First-principles data

| Crystal | Symmetry | Case | lab value | Theory | Remark | Result |
|---|---|---|---|---|---|---|
| La2Pd4Pt2Al | C2/m | - | - | PET-OMat-S (machine-learned potential) | - | lowest zone-centre optic mode frequency (negative when imaginary) 47.01 1/cm |
| Ba<sub>3</sub>O<sub>6</sub>W | Fm-3m, No. 225 | under an applied pressure of 15 GPa | - | HSE06 hybrid DFT | - | lattice parameter a 8.522 angstrom; ρ<sub>calc</sub> 7.425 g cm⁻³; average nearest-neighbor distance ⟨d<sub>NN</sub>⟩ 2.160 angstrom; shortest bond length from W to its first coordination sphere 1.882 angstrom; maximum first-shell bond length around tungsten 1.882 angstrom; (V − V<sub>0</sub>)/V<sub>0</sub> -10.32 % |
| Au<sub>2</sub>Cu | Cmcm, No. 63 | - | - | rMS-RPBEl | doubtful: it includes the strain energy of another functional's geometry | ΔE<sub>f</sub> -0.05 eV per atom |
| cotunnite HfO<sub>2</sub> | Pnma, No. 62 | uniaxial strain ∥ [010]: -1% | HfO2 (phase not stated): band gap 6.0 eV (gate oxide) | GW (G0W0 from HSE06) | - | theoretical band-gap energy 5.09 eV |
| CaGe<sub>2</sub>IrV | I-4m2, No. 119 | - | - | DFT-LDA | - | theoretical band-gap energy 0.00 eV |
| Ga<sub>3</sub>O | P6<sub>3</sub>22, No. 182 | - | - | MS0 | - | theoretical band-gap energy 0.00 eV |
| Cs6OSe2 | P-3m1 | at 1.5 GPa | - | PET-OMAD-S (machine-learned potential) | - | mean atomic volume 33.8 Å³ per atom |
| Ruddlesden-Popper O<sub>4</sub>Sr<sub>2</sub>Ti | I4/mmm, No. 139 | uniaxial strain ∥ [110]: +3% | - | GGA-PBEsol | - | avg. transverse strain ε<sub>T</sub> -0.699 % |
| CmPt<sub>2</sub> | Fd-3m, No. 227 | under an applied pressure of 3 GPa | - | N12 | - | theoretical band-gap energy 0.00 eV |
| Br<sub>4</sub>GeMn | C2/m, No. 12 | in the unit cell of MnGeCl<sub>4</sub> | - | rVV10 | - | bulk modulus 56 GPa |
| AuBiPb | P3m1, No. 156 | - | - | MS0 | - | mean atomic volume 28.2 Å³ per atom |
| Cl<sub>6</sub>ISb | P-42<sub>1</sub>m, No. 113 | - | - | r2SCAN+D3(BJ) | - | ΔE<sub>f</sub> -0.65 eV per atom |
| ZrRuFeSn | F-43m | - | - | optPBE-vdW | - | lowest zone-centre optic mode frequency (negative when imaginary) 184.6 1/cm |
| Rb2KNbO4 | I-42m | - | - | GGA-PBEsol | - | lowest zone-centre optic mode frequency (negative when imaginary) 61.07 1/cm |
| Cd<sub>3</sub>MgS<sub>2</sub>Se<sub>2</sub> | R3m, No. 160 | ε<sub>biax</sub> = +3% in the (0001) plane, all other strains zero | - | HSE06 hybrid DFT | - | average nearest-neighbor distance ⟨d<sub>NN</sub>⟩ 2.788 angstrom; shortest bond length from Mg to its first coordination sphere 2.712 angstrom; maximum first-shell bond length around magnesium 2.810 angstrom |
| Al<sub>2</sub>C<sub>2</sub>Ta | C2/c, No. 15 | - | - | r2SCAN meta-GGA | - | lattice parameter a 5.352 angstrom; lattice parameter b 8.698 angstrom; cell length c 5.385 angstrom; ρ<sub>calc</sub> 7.336 g cm⁻³; average nearest-neighbor distance ⟨d<sub>NN</sub>⟩ 2.075 angstrom; conventional unit-cell parameter β 110.7 deg |
| andalusite (Al<sub>2</sub>O<sub>5</sub>Si) | - | - | volume 10.70 Å³/atom (298 K, diffraction) | GGA-PBEsol | - | mean atomic volume 10.8 Å³ per atom |
| MoPd<sub>2</sub> | Cmcm, No. 63 | - | - | N12 | - | density of electronic states g(E) within roughly 0.2 eV on either side of the Fermi level 0.580 states/eV per atom |
| FeZn<sub>5</sub>Zr<sub>6</sub> | Immm, No. 71 | - | - | GGA-PBEsol | - | longitudinal sound velocity v<sub>l</sub> (polycrystalline) 4.877 km s⁻¹; polycrystalline shear wave velocity 2.343 km s⁻¹; θ<sub>D</sub> from elastic constants 302.5 K |
| LaPdAs | P-6m2 | - | - | AM05 | - | density of electronic states g(E) within roughly 0.2 eV on either side of the Fermi level 0.291 states/eV per atom; average v<sub>F</sub> 3.385 10⁵ m/s |
| CuNi<sub>10</sub>Pd | P-6m2, No. 187 | - | - | EAM (force field) | without LO-TO splitting | highest optical phonon frequency at Γ 300 1/cm |
| O<sub>8</sub>S<sub>2</sub>SrZn | P-3, No. 147 | - | - | r2SCAN meta-GGA | - | average electron effective mass 0.52 m_e |
| C<sub>4</sub>H<sub>12</sub>F<sub>2</sub>CuN<sub>20</sub> | P4nc, No. 104 | - | - | r2SCAN+D3(BJ) | - | elastic tensor component C<sub>44</sub> 17.08 GPa; highest spin moment of any atom 0.706 μB; ν<sub>H</sub> 0.253 |
| CuNb<sub>7</sub> | I4/mmm, No. 139 | [001], [100] shear strain component = +1.8% | - | r2SCAN meta-GGA | - | average nearest-neighbor distance ⟨d<sub>NN</sub>⟩ 2.786 angstrom; shortest bond length from Cu to its first coordination sphere 2.798 angstrom; maximum first-shell bond length around copper 2.833 angstrom |
| Br<sub>4</sub>CuIn | C2/m, No. 12 | under biaxial strain of +2.4% in the (100) plane | - | PET-MAD-S 1.6+D3(BJ) (machine-learned potential) | - | mean atomic volume 27.2 Å³ per atom |
| WNbS4 | P-6m2 | - | - | rev-vdW-DF2 | - | ΔE<sub>f</sub> -1.08 eV per atom |
| Co<sub>3</sub>MnW | Cc, No. 9 | in the unit cell of TaWCo<sub>3</sub> | - | GGA-PBEsol | - | density of electronic states g(E) within roughly 0.2 eV on either side of the Fermi level 1.240 states/eV per atom; near-E<sub>F</sub> spin polarization 25.37 %; highest spin moment of any atom 2.829 μB |
| Au<sub>5</sub>NiSb | P4/mmm, No. 123 | - | - | PBEsol+DMFT | - | largest lasting magnetic moment of any d shell in the paramagnetic regime 0.521 μB; largest instantaneous d-shell moment m<sub>inst</sub> 1.007 μB; quasiparticle mass renormalization 1.819 |
| Se<sub>3</sub>Sr<sub>4</sub> | R-3m, No. 166 | - | - | HSE06 hybrid DFT | - | elastic tensor component C<sub>44</sub> 17.28 GPa; ν<sub>H</sub> 0.254; longitudinal sound velocity v<sub>l</sub> (polycrystalline) 3.838 km s⁻¹; polycrystalline shear wave velocity 2.203 km s⁻¹; θ<sub>D</sub> from elastic constants 223.2 K |
| O<sub>5</sub>Ta<sub>2</sub> | Cmmm, No. 65 | initialized in the P2/m phase | O5Ta2 (β): formation enthalpy -489 kcal/mol (powder, 298.15 K, combustion bomb calorimetry) | DFT-LDA | doubtful: it includes the strain energy of another functional's geometry | ΔE<sub>f</sub> -3.16 eV per atom |
| ScTi4Al5 | P4/mmm | - | - | r2SCAN meta-GGA | - | density of electronic states g(E) within roughly 0.2 eV on either side of the Fermi level 0.770 states/eV per atom; near-E<sub>F</sub> spin polarization 9.31 %; highest spin moment of any atom 0.235 μB |
| GeO<sub>6</sub>Sr<sub>2</sub>V | Fm-3m, No. 225 | - | - | MVS | - | net magnetization 0.10 μ_B/atom |